DFT results

DFT (PBE) predicts that Nb1 O5 Ta1 (space group Pm) (under 4 GPa) has a volume of 13.8 Å³ per atom. DFT (PBEsol) gives Ni3Cu3Sn2 (space group Pm) (+4.5% shear strain between [010] and [001]) a mean distance to the nearest neighbour of 2.544 Å, a shortest distance from Sn to its first shell of neighbours of 2.576 Å and a longest distance from Sn to its first shell of neighbours of 2.736 Å. PBE+U gives Ni2 O14 Sr5 V3 (space group P-3m1) a net magnetic moment of 0.04 μB per atom. DFT (PBEsol) gives Na3 Nb1 O8 (space group I-42m) (remark: doubtful) a hole mass (harmonic mean over directions) of 5.027 m_e. DFT (PBEsol) gives Lu1 O3 Y1 (space group R-3c) (lattice parameters set to LaLuO3 values) a calculated band gap of 2.74 eV. DFT (PBEsol) gives ordered Cd0.5Zn0.5O (space group P3m1) a volume of 14.0 Å³ per atom. PET-OMAD-S (machine-learned potential) predicts that Cu1 La1 O4 Sr1 (space group Cmmm) (-2.4% (001) biaxial strain, out-of-plane dimension fixed) has an energy relative to the unstrained cell of 15.29 meV/atom and a mean in-plane stress, positive in tension of -8.323 GPa. AM05 predicts that Co1 Mn1 Pd2 (space group Pmmm) (uniaxial strain ∥ [001]: -0.5%) has a density of states within about 0.2 eV of the Fermi level of 0.857 states/eV per atom, a mean Fermi velocity of 2.974 10⁵ m/s, a spin polarisation near the Fermi level of -56.95 %, a largest spin moment on one atom of 3.549 μB, an energy relative to the unstrained cell of 0.284 meV/atom and a uniaxial stress, positive in tension of -1.335 GPa. DFT (PBE) predicts that YGaAlN3 (space group Cm) (+3% uniaxial strain along [100], other dimensions held) has a mean electron effective mass of 0.72 electron masses. HSE06@PBE gives Be1 Se2 Zn1 (space group P3m1) (+1.5% shear deformation between [0001] and [11-20]) a calculated smallest direct gap of 3.126 eV. DFT (PBE) gives Au1 C6 (space group P6/mmm) (under 12 GPa) a density of states within about 0.2 eV of the Fermi level of 0.136 states/eV per atom. DFT (PBE) predicts that O1 Zn1 (biaxially strained by -0.75% in the (0001) plane) has a lattice constant a of 3.262 Å, a lattice constant c of 5.343 Å, a density of 5.488 g/cm³, a mean distance to the nearest neighbour of 1.998 Å, a shortest distance from Zn to its first shell of neighbours of 1.998 Å and a longest distance from Zn to its first shell of neighbours of 2.006 Å. Experiment gives unstrained O1 Zn1 (P63mc) a = 3.25, c = 5.204 Å (bulk) and a density of 5.61 g/cm³ (theoretical density). PET-MAD-S 1.6 (machine-learned potential) gives N11 Na3 V6 (space group P4bm) (biaxially strained by +1.2% in the (100) plane) a volume of 14.4 Å³ per atom. MACE-MPA-0+D3(BJ) (machine-learned potential) predicts that In4TeSe2S (space group P3m1) has a volume of 30.8 Å³ per atom. PET-OMat-S (machine-learned potential) predicts that Al1 O3 Ti1 (space group R3c) has a lowest optical phonon at the zone centre (negative if imaginary) of 204.3 cm⁻¹. r²SCAN+D3(BJ) gives AuIn2Sb2 (space group P-1) (+1.5% biaxial strain in the (001) plane) a density of states within about 0.2 eV of the Fermi level of 0.344 states/eV per atom. DFT (PBEsol) predicts that Cd1 Te1 has a volume of 34.4 Å³ per atom. In experiments on it, the volume is 34.01 Å³/atom (diffraction). DFT (PBE) gives ordered Mg0.2Zn0.8O (space group I-4m2) (biaxially strained by -4.5% in the (100) plane) a mean electron effective mass of 0.19 electron masses. DFT (PBE) gives a 2D slab of ordered W0.5Mo0.5S2 (under an in-plane biaxial strain of -1.5%) a calculated smallest direct gap of 1.850 eV. DFT (PBEsol) gives O5 Sn1 W1 (space group I4mm) a calculated band gap of 2.17 eV. DFT (PBE) predicts that HfMo2N3 (space group P63/mmc) has a density of states within about 0.4 eV of the Fermi level of 0.353 states/eV per atom and an energy relative to the P-3m1 order of -3.246 meV/atom. PET-MAD-S 1.6 (machine-learned potential) predicts that fluorite TiO2 (space group Fm-3m) has a shear modulus (Hill average) of 92.11 GPa, a Young's modulus (Hill average) of 248.3 GPa, an elastic constant C11 of 634.5 GPa, an elastic constant C12 of 90.94 GPa, an elastic constant C44 of 35.39 GPa and a Poisson's ratio (Hill average) of 0.348. Measurements on TiO2 (phase not stated) find a Young's modulus of 284.2 GPa (ceramic, pore-free). Measurements on TiO2 (rutile, P42/mnm) find a shear modulus of 112.44 GPa (single crystal, 298 K, Hill average from single-crystal constants, ultrasonic pulse). Measurements on TiO2 (tetragonal) find a Poisson's ratio of 0.268 (polycrystal, 293 K). DFT (PBE) predicts that Hf1 Mn1 V1 (space group Imma) (uniaxial strain ∥ [001]: -2%) has a calculated band gap of 0.00 eV. WC gives Mn1 Ni2 (space group I4/mmm) (lattice parameters set to VNi2 values) a density of states within about 0.2 eV of the Fermi level of 1.450 states/eV per atom, a mean Fermi velocity of 2.204 10⁵ m/s, a spin polarisation near the Fermi level of 47.82 % and a largest spin moment on one atom of 2.726 μB. PBE+D3(BJ) gives Bi2 Te3 (space group R-3m) a lattice constant a of 4.386 Å, a lattice constant c of 30.17 Å, a density of 7.936 g/cm³ and a mean distance to the nearest neighbour of 3.103 Å. In experiments on it, a = 4.383, c = 30.487 Å (hexagonal) and the density is 7.82 g/cm³ (tetradymite, single crystal, 293 K). MACE-MPA-0 (machine-learned potential) gives ordered YSc0.5Ga0.5N2 (space group R-3m) a bulk modulus of 175 GPa. r²SCAN+rVV10 predicts that Ni2 O4 Zn1 (space group Fd-3m) has a net magnetic moment of 0.29 μB per atom. DFT (PBEsol) predicts that Nb1 Ni1 Si1 (space group F-43m) has a density of states within about 0.2 eV of the Fermi level of 0.919 states/eV per atom, a mean Fermi velocity of 3.166 10⁵ m/s, a shear modulus (Hill average) of 77.46 GPa, a Young's modulus (Hill average) of 204.8 GPa, an elastic constant C11 of 289.6 GPa and an elastic constant C12 of 143.2 GPa. DFT (PBEsol) gives ordered Hf0.25Zr0.25Ti0.5O2 (space group Pm) (uniaxial strain ∥ [001]: +2%) a volume of 18.7 Å³ per atom. PBE0 gives wurtzite InN (space group P63mc) a calculated band gap of 1.27 eV. Experimentally, it has a band gap of 0.69 eV. PET-MAD-S 1.6 (machine-learned potential) predicts that karrooite (MgTi2O5) (space group Cmcm) (+3% biaxial strain in the (001) plane) has an energy relative to the unstrained cell of 21.31 meV/atom and a mean in-plane stress, positive in tension of 9.665 GPa. DFT (PBE) predicts that Hf1 O4 Si1 (space group P-42_1m) has a static dielectric constant of 35.7. Experiment gives Hf1 O4 Si1 (amorphous) a static permittivity of 15.